Calculated properties

| Crystal | Space group | Theory | Remark | Result | observed |
|---|---|---|---|---|---|
| trigonal CaY<sub>2</sub> | No. 164 | r²SCAN | - | volume per atom 36 Å^3/atom | - |
| orthorhombic CsCuF<sub>6</sub>Mg | No. 74 | r²SCAN | - | volume per atom 15 Å^3/atom | - |
| monoclinic AcB<sub>2</sub>F<sub>10</sub>H | No. 11 | r²SCAN | - | mean Bader charge on actinium atoms 2.58 e; mean Bader charge on boron atoms 2.53 e; mean Bader charge on hydrogen atoms 0.77 e; mean Bader charge on fluorine atoms -0.84 e | - |
| orthorhombic AsIn<sub>2</sub>Rh<sub>5</sub> | No. 55 | r²SCAN | - | rhodium 4d occupation number per atom 8.4; occupied Rh 4d band center relative to the Fermi level -2.37 eV; indium 5s occupation number per atom 1.0; occupied In 5s band center relative to the Fermi level -6.72 eV; indium 5p occupation number per atom 2.0; occupied In 5p band center relative to the Fermi level -3.86 eV | - |
| trigonal MgSb<sub>2</sub>Zr | No. 164 | r2SCAN+rVV10 | - | mean interband ε″ (800–2500 nm) 22 | - |
| Ca2ZnMnO5 | Cmc21 | r2SCAN+U | - | EFG V<sub>zz</sub> (Zn) 9.53 ×10²¹ V/m²; η of the EFG at Zn 0.86; Zn quadrupolar coupling magnitude 28.1 MHz; highest Zn NQR frequency 7.60 MHz; EFG V<sub>zz</sub> (Mn) -5.80 ×10²¹ V/m²; η of the EFG at Mn 0.58 | - |
| tetragonal Pd<sub>4</sub>Sb<sub>4</sub>Zr<sub>3</sub> | No. 121 | r²SCAN | - | bulk-to-shear modulus ratio 2.42; longitudinal speed of sound 4.70 km s⁻¹; v<sub>t</sub> 2.42 km s⁻¹; Debye velocity 2.71 km s⁻¹; Debye temp. 284 K; minimum lattice contribution to the thermal conductivity 0.66 W/mK | - |
| triclinic C<sub>8</sub>H<sub>20</sub>Cu<sub>4</sub>N<sub>2</sub>O<sub>18</sub>P<sub>4</sub> | No. 2 | HSE | - | largest magnitude of the magnetisation integrated over one Cu-centred atomic sphere 0.81 μB | - |
| C20H10N4O2 | P-1 | r2SCAN+rVV10 | - | n-type DOS effective mass 3.8 m₀; 300 K effective density of conduction-band states N<sub>C</sub> 1.8e+20 cm⁻³; spacing of the two lowest CBs 1.09 eV; effective mass of a hole (m*<sub>h</sub>) 3.5 m₀; density of states effective mass of holes 3.5 m₀; effective density of states at the valence band edge at room temperature 1.6e+20 cm⁻³ | - |
| Cs2Zn2CrTe4 | C2/m | r2SCAN+rVV10 | - | Cr-site μ<sub>spin</sub> magnitude (incl. SOC) 3.78 μB | - |
| trigonal AsCSb<sub>2</sub>Zr<sub>4</sub> | No. 164 | r²SCAN | - | mean Bader charge on zirconium atoms 1.60 e; mean Bader charge on carbon atoms -2.18 e; mean Bader charge on antimony atoms -1.26 e; mean Bader charge on arsenic atoms -1.72 e | - |
| cubic Fe<sub>3</sub>Mo | No. 225 | HSE | - | computed energy gap 0.0 eV | - |
| monoclinic BLaMoO<sub>6</sub> | No. 4 | r2SCAN + spin-orbit coupling | - | valence-band spin splitting 3 meV; conduction-electron spin splitting 1 meV | - |
| rhombohedral Cs<sub>2</sub>O<sub>12</sub>RuTe<sub>3</sub> | No. 166 | r²SCAN | - | volume per atom 15 Å^3/atom | - |
| orthorhombic LaNi<sub>5</sub>Si<sub>2</sub> | No. 71 | r²SCAN | - | silicon 3p occupation number per atom 3.1; occupied Si 3p band center relative to the Fermi level -4.13 eV | - |
| tetragonal LaLi<sub>2</sub>O<sub>2</sub>Se<sub>2</sub>Tb | No. 99 | HSE | 4f levels left out | computed smallest direct gap 3.49 eV | - |
| monoclinic Ag<sub>3</sub>Br<sub>8</sub>In | No. 12 | HSE | - | computed energy gap 0.0 eV | - |
| triclinic C<sub>2</sub>H<sub>8</sub>ClN<sub>5</sub>O | No. 2 | r2SCAN+rVV10 | - | average Bader volume of C 6.5 Å3; average Bader volume of H 2.9 Å3; average Bader volume of O 19.7 Å3; average Bader volume of N 13.7 Å3; average Bader volume of Cl 31.9 Å3 | - |
| tetragonal CaIn<sub>7</sub>Pt<sub>2</sub> | No. 139 | r²SCAN | - | unscreened plasma frequency 5.88 eV; RMS Fermi velocity 8.37 ×10⁵ m/s; ρ<sub>0λ</sub> product 12.7 ×10⁻¹⁶ Ω m²; smallest intraband plasma frequency 4.90 eV; largest intraband plasma frequency 6.31 eV; ρ × λ (best axis) 11.2 ×10⁻¹⁶ Ω m² | - |
| rhombohedral Cu<sub>3</sub>Pt<sub>2</sub> | No. 166 | r²SCAN | - | Pt 5d projected DOS at the Fermi level (states/eV per Pt atom) 0.49; Cu 3d projected DOS at the Fermi level (states/eV per Cu atom) 0.11 | - |
| CsK2AsF6 | P21/c | r²SCAN | - | E above hull 96 meV atom⁻¹; crystal binding energy relative to isolated atoms 3.70 eV/atom; ρ 3.40 g/cc | - |
| Mn3Cr2Nb(PO4)6 | P1 | r2SCAN+U | - | EFG V<sub>zz</sub> (Nb) 1.08 ×10²¹ V/m²; η of the EFG at Nb 0.68; Nb quadrupolar coupling magnitude 8.39 MHz; highest Nb NQR frequency 1.34 MHz | - |
| hexagonal La<sub>3</sub>Sb<sub>5</sub>Ti | No. 193 | r2SCAN+rVV10 | metallic, and in good metals electrons carry most of the heat | κ<sub>e</sub> at room temperature (Wiedemann–Franz, r2SCAN) 15 W/mK; bulk-to-shear modulus ratio 1.76; longitudinal speed of sound 4.00 km s⁻¹; v<sub>t</sub> 2.28 km s⁻¹; Debye velocity 2.53 km s⁻¹; Debye temp. 249 K; minimum lattice contribution to the thermal conductivity 0.52 W/mK | Debye temperature 223 K (calorimetric, relaxation calorimetry) |
| hexagonal Bi<sub>2</sub>CoTi<sub>6</sub> | No. 189 | r²SCAN | - | logarithmic derivative of the magnetic moment with respect to volume 4.27; incompressibility K 105 GPa | - |